LaBi2RuO6 (R3) by SCAN (remark: doubtful: it includes the strain energy of another functional's geometry) => enthalpy of formation -1.66 eV atom⁻¹
InGa5N6 (Cm) by MACE-MPA-0 (machine-learned potential) => V/N 12.3 Å3/atom
RuAl2 (I4/mmm) by r2SCAN => V/N 13.7 Å3/atom
SnGeSi2O8 (Pmmm), +2.4% uniaxial strain along [010], other dimensions held by PBE => computed E_gap 2.16 eV
Pb2SiSe4 (P21/c), +1% uniaxial strain along [001] by GFN1-xTB (tight binding) => strain energy per atom 0.259 meV atom⁻¹, σ_uniaxial (tensile > 0) 0.298 GPa
InGa4AlP6 (R3), -1% biaxial strain in the (0001) plane by HSE06@PBE => computed E_gap 2.09 eV
MoW2Se9 (Cmmm) by PET-OMAD-S (machine-learned potential) => isotropic shear modulus μ (Hill approximation) 24.56 GPa, E_VRH 64.94 GPa, Poisson's ratio (Voigt–Reuss–Hill average) 0.322, aggregate compressional wave velocity V_P 4.253 km/s, v_t (polycrystal) 2.179 km/s, elastic-constant Debye temperature T_D 230.3 K
ordered Ge0.1Si0.9 (I-4) by HSEsol => computed direct band gap 1.781 eV
ordered CdSe0.25Te0.75 (P3m1), -1% biaxial strain in the (0001) plane by PET-OMAD-S (machine-learned potential) => V/N 32.3 Å3/atom
SnGeBi4Se8 (C2/m) by LDA (remark: doubtful: it includes the strain energy of another functional's geometry) => enthalpy of formation -0.30 eV atom⁻¹
Al6N5P (P3m1), -2% biaxial strain in the (0001) plane by PBE => mean density of states in a window of roughly ±0.4 eV centred on E_F 0.119 states/eV per atom
Li2CdPb (P-6m2) by r2SCAN => V/N 21.9 Å3/atom; vs experiment: Li2CdPb (F-43m): volume 19.97 Å³/atom (diffraction)
B2AlAs3 (Imm2) by r2SCAN => aggregate compressional wave velocity V_P 6.992 km/s, v_t (polycrystal) 4.304 km/s, elastic-constant Debye temperature T_D 555.2 K
KHgCl3 (Pm-3m) by rVV10 => mean density of states in a window of roughly ±0.2 eV centred on E_F 0.083 states/eV per atom
ordered In0.2Ga0.8P (R3m) by GFN1-xTB (tight binding) (remark: without LO-TO splitting) => ω_max(Γ) 368 cm^-1
V2WMoTe8 (Pmm2), +1.5% biaxial strain in the (010) plane by LDA+SOC (remark: doubtful) => mean density of states in a window of roughly ±0.4 eV centred on E_F 0.548 states/eV per atom
ScInO3 (R32), -3% biaxial strain in the (0001) plane by PBEsol => computed E_gap 3.14 eV
ZrTiSiGe (Pm), at 8 GPa by PBEsol => V/N 15.5 Å3/atom
Cs2SnI6 (dicesium tin hexaiodide) (Fm-3m) by r2SCAN+SOC => V/N 46.2 Å3/atom; vs experiment: volume 43.67 Å³/atom (293 K, diffraction)
α-cristobalite-like carbon dioxide (P41212) by PBEsol => V/N 7.5 Å3/atom; vs experiment: CO2 (Pa-3): volume 14.82 Å³/atom (150 K, diffraction)
PbSi2C2Sn (P3m1) by PBEsol => enthalpy of formation 0.46 eV atom⁻¹
Li3PS2Se2 (Fmm2), -4.5% uniaxial strain along [001] by PBE => V/N 21.3 Å3/atom
Li2NbTaO6 (R3) by SevenNet-0 (machine-learned potential) => enthalpy of formation -2.60 eV atom⁻¹
HfNb3WC5 (R3m), -1% biaxial strain in the (0001) plane by PBEsol => mean density of states in a window of roughly ±0.2 eV centred on E_F 0.312 states/eV per atom, strain energy per atom 4.393 meV atom⁻¹, mean biaxial stress (tension positive) -6.208 GPa